DFT results

Task: estimate the GGA-PBEsol result for L12 Fe₃Pt.
Answer: total magnetic moment per atom 2.09 Bohr magnetons per atom
As measured, it has a saturation moment per atom of 2.2 μB (Cu3Au (L1_2) type, ordered, extrapolated to 0 K, magnetization).

Task: estimate the r²SCAN+D3(BJ) result for C₃H₆N₈O in P2₁/c (P = 1 GPa).
Answer: cell length a 8.239 angstrom, unit cell dimension b 7.084 angstrom, lattice constant c 11.94 angstrom, density ρ 1.764 g/cm³, average nearest-neighbor distance 1.191 angstrom and distance from nitrogen to the closest atom in its first coordination shell 1.021 angstrom
In the lab, C3H6N8O (P21/c) shows a = 8.538 Å (single crystal, 115.75 K, single-crystal X-ray diffraction, on the paper's own axes).

Q: What does MACE-MPA-0 (machine-learned potential) give for Co₄ReTi in F4̄3m?
A: The minimum optical phonon frequency ω_min at the Γ point (imaginary modes negative) is 52.07 1/cm.

Task: estimate the GGA-PBEsol result for Al₂O₇Ti₂ in C2/c (remark: doubtful).
Answer: orientationally averaged effective hole mass (harmonic average) 2.803 m_0

Q: What does r²SCAN give for RuGaC in P21/m?
A: The formation energy is 0.45 eV atom⁻¹.

Q: What does GGA-PBEsol give for Nb₂Se₅ in C2/m?
A: The average Se-site bond length (first coordination sphere) is 2.503 angstrom.

Q: What does PET-OMat-S (machine-learned potential) give for Hf2Ir2Co2SnAl in P-4m2?
A: The bulk modulus K is 179 GPa.

Task: estimate the MACE-MPA-0 (machine-learned potential) result for ordered Sr₀.₅Ca₀.₅ZrO₃ in I4̄2m.
Answer: volume 14.0 Å3/atom

Task: estimate the r²SCAN result for Pd₂Zn₃ in P3̄m1.
Answer: volume 15.9 Å3/atom

Q: What does GGA-PBEsol give for AlC₂TeTi₄ in P6̄m2?
A: The formation energy is -0.75 eV atom⁻¹.

Q: What does r²SCAN give for Cd₂GeSnSr₃ in Imm2?
A: The density of states within about 0.4 eV of the Fermi energy is 0.487 states/eV per atom.

Q: What does HSE give for AgLuP₂ in P4/nmm?
A: The formation energy is -0.74 eV atom⁻¹.

Task: estimate the r²SCAN+D3(BJ) result for Mo₃S₈Zr in Imm2 (-2% isotropic strain within the (010) plane).
Answer: cell length a 3.188 angstrom, unit cell dimension b 24.62 angstrom, lattice constant c 5.564 angstrom, density ρ 4.833 g/cm³, average nearest-neighbor distance 2.412 angstrom and distance from sulfur to the closest atom in its first coordination shell 2.395 angstrom

Q: What does r²SCAN give for InMn₂PbPd₄ in R3̄m?
A: The density of states within about 0.2 eV of the Fermi energy is 0.380 states/eV per atom, the spin polarization near the Fermi level is -12.23 % and the maximum local spin moment is 4.319 Bohr magnetons.

Task: estimate the PET-OMAD-S (machine-learned potential) result for MoW5Ir4Ni2 in Cm (-1.2% biaxial strain in the (001) plane).
Answer: volume 14.2 Å3/atom

Task: estimate the r²SCAN result for Co₂MnPt₃ in Pm (in the unit cell of MnFe₃Co₂).
Answer: total magnetic moment per atom 1.38 Bohr magnetons per atom

Task: estimate the LDA result for ZnPbTe2 in P4/mmm.
Answer: theoretical band gap Eg 0.00 eV

Task: estimate the HSE result for Sc4CSeS2 in F222.
Answer: theoretical band gap Eg 0.00 eV

Q: What does MEAM (force field) give for aluminium nitride in F4̄3m (P = 12 GPa)?
A: The volume is 9.9 Å3/atom.
Experimentally, AlN (P63mc) at ambient pressure has a volume of 10.43 Å³/atom (diffraction).

Task: estimate the HSE06+D3(BJ) result for C₄F₁₂O₅Sb₂ in C2/c (P = 2 GPa).
Answer: volume 12.6 Å3/atom
Experimentally, C4F12O5Sb2 (C2/c) at ambient pressure has a volume of 14.76 Å³/atom (diffraction).

Q: What does LDA give for K₄O₄Th in C2/m (remark: doubtful)?
A: The orientationally averaged effective hole mass (harmonic average) is 3.012 m_0.

Q: What does HSE give for AlMgNbRu in F4̄3m?
A: The theoretical band gap Eg is 0.84 eV.

Q: What does HSE give for LaN₄Ni₂ in I4₁/a?
A: The density of states within about 0.4 eV of the Fermi energy is 0.433 states/eV per atom.

Q: What does GGA-PBEsol give for Ag₂AuIn₄ in C2/m?
A: The volume is 22.4 Å3/atom.